rock-salt aluminum nitride / GW (G0W0 from PBE) / calculated energy band gap: 5.94 eV [lab value: AlN (phase not stated): band gap = 6.2 eV (298 K, second group's measurement, ±0.1 eV, optical absorption)]
NbTaN2 [P-3m1] / r2SCAN meta-GGA (remark: doubtful: it includes the strain energy of another functional's geometry) / E_form: -1.10 eV atom⁻¹
PbSiCSn [P3m1, no. 156] / PET-MAD-S 1.6 (machine-learned potential) / E_form: 0.68 eV atom⁻¹
Mg4S2SeTe [Cmmm, no. 65] / PET-OMAD-S (machine-learned potential) / G_VRH: 40.50 GPa / aggregate Young's modulus Y (VRH): 100.8 GPa
HfCoNiSi2 [I-4m2, no. 119], +0.75% (100) biaxial strain / DFT (PBEsol) / c lattice constant: 9.702 Å / crystallographic density D_x: 8.869 g/cm3 / mean nearest-neighbour (NN) spacing: 2.360 Å / minimum distance from Co to its nearest neighbors: 2.237 Å / longest Co bond length in the first coordination shell: 2.243 Å / lattice strain perpendicular to the (100) planes: -0.749 %
ordered Mg0.25Zn0.75O [Cm, no. 8] / PBE0@PBE / calculated energy band gap: 3.76 eV [lab value: Mg0.25Zn0.75O (alloy, wurtzite, P63mc): band gap = 3.8 eV (film, 300 K, optical absorption)]
Ba2Ag2CTe [P-6m2] / PET-OMAD-S (machine-learned potential) / C11: 39.21 GPa / C12: 115.0 GPa / C13: 22.37 GPa / C33: 48.44 GPa / C44: 20.47 GPa
K2BiSbTe4 [C2/m, no. 12] / DFT (PBEsol) (remark: doubtful) / hole effective mass (harmonic mean over directions): 0.768 m_e